Calculated properties

formula	space group	system	functional	remark	result	experimental value
MgCoO<sub>2</sub>	R-3m	-	GGA-PBEsol	-	density 5.216 g/cm³; mean distance to the nearest neighbour 2.083 Å; lattice constant a 2.941 Å; lattice constant c 14.70 Å; mean distance from the Co site to its 6 nearest neighbours 2.115 Å	-
Li<sub>2</sub>O	Pn-3m	-	DFT-LDA	-	lowest optical phonon at the zone centre (negative if imaginary) -123.1 cm⁻¹	-
pyrite-type RuTe<sub>2</sub>	-	+3% biaxial strain parallel to (001)	r2SCAN meta-GGA	-	volume 23.4 Å³/atom	unstrained RuTe2 (Pa-3): volume 21.75 Å³/atom (diffraction)
SnSiC2	P3m1	P3m1 order with 38% unlike pairs	r2SCAN+rVV10	-	hole mass (harmonic mean over directions) 0.492 m_e	-
Sb<sub>2</sub>V<sub>2</sub>P<sub>3</sub>Cl<sub>3</sub>	Pmm2	-	GGA-PBEsol	-	density of states within about 0.2 eV of the Fermi level 0.669 states/eV per atom; spin polarisation near the Fermi level 39.90 %; largest spin moment on one atom 1.713 μB	-
ordered Ga<sub>0.5</sub>Al<sub>0.5</sub>P	Cm	-	MACE-MPA-0 (machine-learned potential)	-	volume 20.9 Å³/atom	-
BaLiAgGeSe<sub>4</sub>	I-4	uniaxial strain ε = +2% along [001]	r2SCAN meta-GGA	-	theoretical smallest direct gap 1.226 eV	-
GaAs	-	uniaxial strain ε = +1% along [110]	bond-order (force field)	without LO-TO splitting	top optical phonon 304 cm-1	unstrained GaAs (F-43m): highest zone-centre phonon 268.2 cm⁻¹ (far-infrared ellipsometry)
lithium-intercalated graphite (LiC<sub>6</sub>)	-	-	GGA-PBE	without LO-TO splitting	top optical phonon 1404 cm-1	highest zone-centre phonon 1595 cm⁻¹ (Raman)
Al<sub>2</sub>O<sub>3</sub>	R-3	[1-100]–[0001] shear strain: +4.5%	GW (G0W0@PBE)	-	theoretical band gap 8.43 eV	unstrained Al2O3 (α, R-3c): band gap 8.8 eV (300 K)
ordered AsBrCl<sub>0.5</sub>I<sub>1.5</sub>	-	two-dimensional crystal	GGA-PBE	-	mean distance to the nearest neighbour 2.685 Å; height between the outermost atoms 3.518 Å; lattice constant a 7.045 Å; lattice constant b 12.05 Å; mean distance from the As site to its 6 nearest neighbours 2.768 Å	-
ordered Al<sub>1.5</sub>Ga<sub>0.5</sub>O<sub>3</sub>	R-3	-2% biaxial strain parallel to (0001)	GGA-PBEsol	doubtful	hole mass (harmonic mean over directions) 1.803 m_e	-
MgAl<sub>7</sub>	R-3m	-	PBE+D3	-	density of states at the Fermi level 0.372 states/eV per atom	-
CsCl-type IrGa	Pm-3m	-	BLYP	-	theoretical band gap 0.00 eV	-
ZnS	P63mc	+1.6% biaxial strain in the (0001) plane, other dimensions held	GGA-PBEsol	-	mean distance to the nearest neighbour 2.336 Å; shortest distance from S to its first shell of neighbours 2.335 Å; longest distance from S to its first shell of neighbours 2.348 Å	-
PdNi3Ge4	Pm	-	DFT-LDA	-	volume 13.6 Å³/atom	-
CrW2CN2	Amm2	-	GGA-PBEsol	-	volume 9.5 Å³/atom	-
MgZn2O3	Cm	+2.4% biaxial strain in the (100) plane	GGA-PBEsol	-	longest distance from Zn to its first shell of neighbours 2.004 Å; strain normal to the (100) plane -2.734 %	-
wurtzite CdSe	-	-	Stillinger-Weber (force field)	-	volume 27.7 Å³/atom	volume 28.05 Å³/atom (diffraction)
ordered Li<sub>3</sub>SeCl<sub>0.5</sub>I<sub>0.5</sub>	P4/mmm	-	r2SCAN meta-GGA	doubtful	mean electron mass 0.36 m_e	-
MoNiP<sub>2</sub>	P-3m1	+1.6% biaxial strain parallel to (0001)	revPBE	-	density of states within about 0.2 eV of the Fermi level 0.289 states/eV per atom	-
alpha-LiAlO<sub>2</sub>	R-3m	(0001) plane strained biaxially by +2.4%, remaining dimensions unchanged	rigid-ion Morse (force field)	-	energy relative to the unstrained cell 15.32 meV/atom; mean in-plane stress, positive in tension 12.17 GPa	-
InGaAlP3	P3m1	+2% biaxial strain in the (0001) plane	HSEsol	-	theoretical band gap 1.73 eV	-
ordered W<sub>0.5</sub>Mo<sub>0.5</sub>Se<sub>2</sub>	-	two-dimensional crystal	GGA-PBE	-	theoretical band gap 1.54 eV	-